Simulation summary

AuAgRb₂Se₂ [P6̄m2, #187]; PET-MAD-S 1.6+D3(BJ) (machine-learned potential); elastic constant C44 16.26 GPa; Poisson's ratio (Hill average) 0.269; longitudinal speed of sound in a polycrystal 3.181 km/s; transverse speed of sound in a polycrystal 1.789 km/s; elastic Debye temperature 193.6 K
PbCd2ZnSe4 [Pm]; BEEF-vdW; volume 30.7 Å³ per atom
NbTaSi₃C₅ [P3m1, #156], under 6 GPa pressure; HSE06; volume 11.5 Å³ per atom
SnCuPd₂ [I4/mmm, #139], -1.5% equibiaxial strain in (010); WC; density of states within about 0.2 eV of the Fermi level 0.411 states/eV per atom; mean Fermi velocity 7.550 10⁵ m/s
Cd₂Sn₂As₂BiSb [C2, #5], under uniaxial strain of +2.4% in the [100] direction, other dimensions fixed; PBE0; calculated smallest direct gap 0.509 eV; energy relative to the unstrained cell 4.107 meV/atom; uniaxial stress, positive in tension 1.688 GPa
CuNb₁₁ [Immm, #71]; SevenNet-0 (machine-learned potential); lowest optical phonon at the zone centre (negative if imaginary) 66.31 cm⁻¹
cubic GaN, +3% biaxial strain in (110), no Poisson relaxation; GGA-PBEsol; energy relative to the unstrained cell 26.06 meV/atom; mean in-plane stress, positive in tension 12.21 GPa
HgMnSeTe [Cm, #8]; HISS; net magnetic moment 0.00 μB per atom
GeInSbSe [P3m1, #156], in the unit cell of GeGaSbSe; r2SCAN+rVV10; calculated smallest direct gap 0.531 eV
LaCuSb [I41md], on the lattice of LaPtSb; r²SCAN; mean distance to the nearest neighbour 2.855 Å; mean distance from the Cu site to its 3 nearest neighbours 2.610 Å
Ruddlesden-Popper SnBa₂O₄ [I4/mmm, #139], -0.5% [001] uniaxial strain; optB88-vdW; calculated band gap 2.90 eV
Pt₂Mn₃ [P4/mmm, #123], +2% [100] uniaxial strain; WC (remark: not the ground state; doubtful); density of states within about 0.2 eV of the Fermi level 0.689 states/eV per atom; spin polarisation near the Fermi level 10.64 %; largest spin moment on one atom 3.872 μB
ordered Hf₀.₅Zr₀.₅Au₄ [P4/m, #83]; PBEsol+SOC (remark: doubtful); density of states within about 0.2 eV of the Fermi level 0.344 states/eV per atom
ordered InAs₀.₈P₀.₂ [Imm2, #44]; r2SCAN+D3(BJ); hole mass (harmonic mean over directions) 0.070 m_e
SnSe [P3m1, #156], -1.2% equibiaxial strain in (0001); rVV10 (remark: doubtful: it relaxed to a cell whose proportions differ from the given one's by over 8%); volume 30.7 Å³ per atom [observed: unstrained SnSe (Fm-3m): volume 27.27 Å³/atom (diffraction)]
VCsTe₂ [C2/c, #15]; r²SCAN (remark: doubtful: the gap is so narrow that the bands may be crossed or inverted); calculated band gap 0.11 eV